DFT results

We ran rVV10 on C2H6S2 (space group P212121) and found that its atomic volume is 11.1 Å³/atom.
In the lab, CO2 (Pa-3) at ambient pressure shows a volume of 14.82 Å³/atom (150 K, diffraction). We ran HSE06+D3 on carbon dioxide (space group Pa-3, #205) (at 1 GPa) and found that its atomic volume is 13.9 Å³/atom.
In experiments on C2H7N3O2 (P-1) at ambient pressure, the volume is 7.98 Å³/atom (293 K, diffraction). When C2H7N3O2 (space group P-1, #2) (at 2 GPa) is calculated with rVV10, the atomic volume is 7.3 Å³/atom.
We ran PET-OMAD-S (machine-learned potential) on Nb5Se4 (space group I4/m) and found that its atomic volume is 18.3 Å³/atom.
We ran MACE-MPA-0 (machine-learned potential) on CuRuAl12 (space group R-3, #148) and found that its atomic volume is 15.4 Å³/atom.
We ran LDA on Pb3Zn2S5 (space group I4/mmm, #139) and found that its atomic volume is 21.4 Å³/atom.
Experimentally, TlSbTe2 (R-3m) has a volume of 32.93 Å³/atom (diffraction). We ran r2SCAN on thallium antimony ditelluride (space group R3m, #160) and found that its atomic volume is 34.7 Å³/atom.
We ran r2SCAN on BaCdPt (space group P4/nmm, #129) and found that its atomic volume is 27.4 Å³/atom.